r2SCAN predicts that rhombohedral elemental antimony [R$\bar{3}$m, No. 166] (-1% isotropic strain within the (0001) plane) (remark: doubtful) has a density of electronic states g(E) within roughly 0.2 eV on either side of the Fermi level of 0.070 states/eV per atom.
PBE+U predicts that Ca$_{8}$MnSi$_{2}$O$_{14}$ [C2, No. 5] has a lattice constant a of 18.05 Å, a cell length b of 5.473 Å, a unit cell dimension c of 6.933 Å and a β (conventional cell) of 110.4 °.
PET-MAD-S 1.6 (machine-learned potential) predicts that rocksalt scandium(III) nitride [Fm$\bar{3}$m, No. 225] (remark: without LO-TO splitting) has an ω$_{max}$(Γ) of 364 cm-1. In the lab, ScN (Fm-3m) shows a highest zone-centre phonon of 340.7 cm⁻¹ (film, spectroscopic ellipsometry).
PBE gives Sr$_{2}$VTaO$_{6}$ [P4/mmm, No. 123] a magnetization M of 0.20 μB/atom.
PBEsol gives α-quartz silicon(IV) oxide (under uniaxial strain of +3% in the [1$\bar{1}$00] direction, other dimensions fixed) a mean NN distance of 1.622 Å, a minimum first-shell distance around Si of 1.620 Å and a longest Si–X distance (X = first-shell neighbor) of 1.626 Å.
LDA (VWN) gives monoclinic ZrO2 [P21/c] (at 7.5 GPa) a computed minimum direct energy gap of 4.021 eV. Experimentally, ZrO2 (monoclinic, P21/c) at ambient pressure has a smallest direct gap of 5.3 eV (electron energy loss spectroscopy).
PBE gives HfWN2 [P-6m2] a ΔH$_{f}$ of -0.89 eV per atom.
PBE+D3(BJ) gives ReMo3S4Se4 [P3m1] a ΔH$_{f}$ of -0.70 eV per atom.
PBE gives CsCl-type RuTi a density of electronic states g(E) within roughly 0.2 eV on either side of the Fermi level of 0.257 states/eV per atom, a mean magnitude of the group velocity on the Fermi surface of 7.063 10⁵ m/s, a modulus of rigidity (Hill average) of 109.1 GPa, an E$_{VRH}$ of 279.9 GPa, a C$_{11}$ of 416.6 GPa and a C$_{12}$ of 114.2 GPa.
PBEsol predicts that Cu$_{3}$S$_{2}$Se [P$\bar{6}$m2, No. 187] (-2.4% [0001] uniaxial strain) (remark: doubtful) has a mean lateral strain ε$_{lat}$ of 0.486 %.
LDA predicts that sodium metagermanate [Cmc2$_{1}$, No. 36] has a hole effective mass (harmonic mean over directions) of 3.275 mₑ.
GFN1-xTB (tight binding) gives Si7C6Ge [R3m] (at 6 GPa) an average volume per atom of 12.4 Å^3/atom.
PET-MAD-S 1.6 (machine-learned potential) predicts that ordered AlP$_{0.5}$As$_{0.5}$ [R3m, No. 160] (+1.5% isotropic strain within the (0001) plane) has an average volume per atom of 22.2 Å^3/atom.
LDA+U gives cuprite (red copper oxide) (P = 3 GPa) a computed energy band gap of 0.84 eV. As measured, Cu2O (Pn-3m) at ambient pressure has a band gap of 2.17 eV.
GFN1-xTB (tight binding) predicts that ordered GaP$_{0.5}$As$_{0.5}$ [P3m1, No. 156] (+4.5% shear, axes [11$\bar{2}$0] and [1$\bar{1}$00]) has a lowest ω$_{opt}$(Γ) (< 0 if imaginary) of 58.23 cm-1.
PBE gives InAlO$_{3}$ [R3c, No. 161] (+1% isotropic strain within the (0001) plane) an average volume per atom of 10.7 Å^3/atom.
PBEsol predicts that CdGePSb [R3m] has a ΔH$_{f}$ of 0.21 eV per atom.
PBE gives YFe$_{3}$GaBi [P$\bar{6}$m2, No. 187] (in the unit cell of YRu$_{3}$GaBi) a density of electronic states g(E) within roughly 0.2 eV on either side of the Fermi level of 0.628 states/eV per atom and a largest atomic spin magnetic moment of 2.455 μB.
PBE gives ordered In$_{0.25}$Ga$_{0.75}$P [R3m, No. 160] (-1.2% [1$\bar{1}$00] uniaxial strain) a lattice constant a of 3.939 Å, a unit cell dimension c of 39.11 Å, a mass per unit volume of 4.214 g/cm^3, a mean NN distance of 2.398 Å, a minimum first-shell distance around P of 2.371 Å and a longest P–X distance (X = first-shell neighbor) of 2.568 Å.
PBEsol gives Mn$_{5}$FeSn$_{2}$ [Amm2, No. 38] (-1% [010] uniaxial strain) a magnetization M of 1.21 μB/atom.
PET-OMat-S (machine-learned potential) gives Ti$_{2}$Si$_{3}$C$_{5}$ [R3m, No. 160] a C$_{44}$ of 51.74 GPa, a VRH Poisson's ratio of 0.294, an isotropic aggregate V$_{P}$ of 9.257 km/s, a S-wave velocity of the polycrystalline material of 5.002 km/s and a Debye temperature Θ$_{D}$ from the average sound velocity of 734.4 K.
rSCAN predicts that ScInAl$_{2}$N$_{4}$ [P3m1, No. 156] (-2.25% isotropic strain within the (11$\bar{2}$0) plane) has a hole effective mass (harmonic mean over directions) of 0.789 mₑ, a strain energy of 12.13 meV/atom and an average in-plane stress (σ$_{xx}$ + σ$_{yy}$)/2 (tensile > 0) of -6.563 GPa.
PET-OMAD-S (machine-learned potential) gives Al4PAs3 [R3m] an average volume per atom of 22.3 Å^3/atom.
SevenNet-0 (machine-learned potential) predicts that aluminium antimonide (+1.5% isotropic strain within the (001) plane) has a strain energy of 2.537 meV/atom and an average in-plane stress (σ$_{xx}$ + σ$_{yy}$)/2 (tensile > 0) of 0.881 GPa.
PBE gives copper indium disulfide [C2/m, No. 12] a lattice constant a of 6.630 Å, a cell length b of 3.663 Å, a unit cell dimension c of 6.529 Å, a mass per unit volume of 5.506 g/cm^3, a mean NN distance of 2.517 Å and a β (conventional cell) of 112.7 °. Experimentally, CuInS2 (chalcopyrite, I-42d) has a density of 4.75 g/cm³.
GFN1-xTB (tight binding) predicts that germanium [Pm$\bar{3}$m, No. 221] (P = 10 GPa) has a density of electronic states g(E) within roughly 0.2 eV on either side of the Fermi level of 0.452 states/eV per atom, a mean magnitude of the group velocity on the Fermi surface of 13.36 10⁵ m/s, a modulus of rigidity (Hill average) of 28.95 GPa, an E$_{VRH}$ of 81.36 GPa, a C$_{11}$ of 212.9 GPa and a C$_{12}$ of 108.0 GPa. Measurements on Ge (Fd-3m) at ambient pressure find a shear modulus of 53 GPa and a Young's modulus of 128 GPa.
CHGNet 0.3.0 (machine-learned potential) gives Cs$_{2}$BaZrS$_{4}$ [P$\bar{3}$m1, No. 164] (P = 1 GPa) an average volume per atom of 30.5 Å^3/atom.
r2SCAN gives MoRu [P$\bar{6}$m2, No. 187] (P = 7.5 GPa) a density of electronic states g(E) within roughly 0.2 eV on either side of the Fermi level of 0.827 states/eV per atom and a mean magnitude of the group velocity on the Fermi surface of 5.438 10⁵ m/s.
PW91 gives ScZrVMn [Pmmm] (+6.75% shear strain between [100] and [010]) (remark: not the ground state) a density of electronic states g(E) within roughly 0.2 eV on either side of the Fermi level of 1.292 states/eV per atom, a mean magnitude of the group velocity on the Fermi surface of 2.471 10⁵ m/s, a spin polarization near E$_{F}$ of -32.74 % and a largest atomic spin magnetic moment of 1.844 μB.
PBE gives ordered In$_{0.5}$Ga$_{0.5}$Sb [Pmc2$_{1}$, No. 26] a lowest ω$_{opt}$(Γ) (< 0 if imaginary) of 32.44 cm-1.
PBEsol gives Mn2CoNi [Pmmm] (at 8 GPa) a density of electronic states g(E) within roughly 0.4 eV on either side of the Fermi level of 1.238 states/eV per atom and a largest atomic spin magnetic moment of 1.993 μB.
PBE gives Ta$_{2}$CS [R$\bar{3}$m, No. 166] (remark: doubtful: it includes the strain energy of another functional's geometry) a ΔH$_{f}$ of -0.67 eV per atom.